At the PBEsol+U level, ZnSr₂TeO₆ (Fm-3m, #225) shows a calculated band gap of 1.41 eV. Experiment gives ZnSr2TeO6 (C2/m) a band gap of 4.14 eV (powder, 298 K, diffuse reflectance).